Cu₂InO₄Sc (space group C2/m), (010)-plane biaxial strain: -3% / LDA+U (remark: doubtful) / directional harmonic mean hole mass ⟨1/mh*⟩⁻¹ 2.032 m_0
O₂Ti (space group P4₂/nmc), cell parameters taken from HfO₂ / PBE (remark: without LO-TO splitting) / highest Γ-point phonon frequency 563 cm-1 [observed: unstrained O2Ti (rutile, P42/mnm): highest zone-centre phonon 826 cm⁻¹ (B2g, highest Raman-active mode)]
HfSe₈Sn₃ (space group I4̄2m) / PBEsol / N(E) within ~0.4 eV of EF 0.292 states/eV per atom
Al₄MoTi (space group Amm2), (010)-plane biaxial strain: -2% / PBEsol / longest Al–neighbour distance in the first coordination sphere 2.849 Å / lattice strain perpendicular to the (010) planes 2.462 %
CuAlCl4 (space group P2/m), -2.4% uniaxial strain along [100] / r2SCAN (remark: doubtful: it includes the strain energy of another functional's geometry) / strain-induced change in total energy 3.813 meV/atom
HfPtSi₂ (space group Pmn2₁), (001)-plane biaxial strain: -3.6% / PBE (remark: doubtful) / strain-induced change in total energy 32.55 meV/atom
Al₂As₃Ga₄N₃ (space group P3m1) / PET-MAD-S 1.6 (machine-learned potential) / mean atomic volume 16 Å³ per atom
Hf₃Pt (space group P6₃/mmc) / PBEsol / mean atomic volume 19 Å³ per atom
HfN₄Nb₂Zr (space group P2/m), (001)-plane biaxial strain: -0.8% / PBEsol / mean atomic volume 11 Å³ per atom
Fe2ZrSi2 (space group I4/mmm), +2.4% biaxial strain in the (001) plane / MACE-MPA-0 (machine-learned potential) / mean atomic volume 14 Å³ per atom
Mg2SiO4 (space group Fd-3m) / rigid-ion Morse (force field) / mean atomic volume 10 Å³ per atom [observed: volume 9.36 Å³/atom (diffraction)]
Mo₂SSe₂Te (space group Cm) / PBE+D3(BJ) / directional harmonic mean hole mass ⟨1/mh*⟩⁻¹ 1.068 m_0
Ge₂Si₃Sn (space group P3m1), (0001)-plane biaxial strain: +1.2% / GFN1-xTB (tight binding) / strain-induced change in total energy 2.855 meV/atom / mean in-plane stress σ∥ (positive = tensile) 1.547 GPa
Cd₂SeTe₃Zn₂ (space group C2) / PBEsol / bulk modulus 48 GPa
Se (space group Pbam) / PET-MAD-S 1.6 (machine-learned potential) (remark: doubtful: it includes the strain energy of another functional's geometry) / total energy with respect to the P3121 structure 185.3 meV/atom
Cl₂Li₅PS₄ (space group Amm2), uniaxial strain ε = +1.5% along [010] / GW (G0W0 from PBE) / calculated minimum vertical band gap 4.805 eV